## TiC/AlN (14 ML)/GaN at −2.4% strain with In in channel layer 3
Our DFT code (PBE) results
remark: planes in order from the GaN
sheet density: 18.9 10¹²/cm²
mean barrier height: 2.41 eV
least buckling of a nitride plane: 0.61 Å
depth of the electron gas: 5.98 Å
subband splitting: 1.16 eV

## recoiling aluminum atom in +1.5%-strained GaAs
VASP (LDA) results
displacement threshold: 7.46 eV
energy of the Frenkel pair: 4.06 eV
barrier against return: 0.405 eV
pair's relaxation volume: -2.34 Å³

## (Me2N)2GeMe2 precursor at a temperature of 150 °C
PySCF (B3LYP, small basis) results
saddle energy on oxide: 0.13 eV
reaction energy on oxide: -0.63 eV
log10 of the selectivity for oxide: 13.5

## Pd (substrate)/Co3/Re2 (cap) strained by −1.5%
Quantum ESPRESSO (ultrasoft) results
work function: 5.38 eV
cap's work of separation: 5.40 J/m²

## sodium calcium arsenide (NaCaAs) in Pnma
r2SCAN+rVV10 results
net moment: 0.00 μB per atom

## potassium indium chloride (K4InCl5) in I4/m
r2SCAN+rVV10 results
density: 2.44 g/cm³
energy above competing phases: 31 meV/atom
cohesive energy: 3.30 eV/atom

## Sr2ScSbO6 in C2/m
PBEsol results
net moment: 0.00 μB per atom

## terbium copper sulfide (TbCuS2) in P2_1/c
r2SCAN results
volume: 18.6 Å³ per atom
experimental value: volume 18.56 Å³/atom (diffraction)

## NaSbCl2F4 in P-1
r2SCAN+rVV10 results
density: 3.04 g/cm³
cohesive energy: 3.50 eV/atom

## intermetallic Sr2PtAu in Fm-3m, (110) surface
r2SCAN results
work function: 2.41 eV

## KGeI3 in R3c
HSE06 results
calculated band gap: 1.81 eV

## AlIn3Sb4 with +1.4% applied strain
golden rule with model ε(q) on k·p from HSE with spin-orbit coupling, exact exchange interpolated by composition results
log10 of the direct electron Auger coefficient Cn: -29.03 cm⁶/s
log10 of the direct hole Auger coefficient Cp: -29.34 cm⁶/s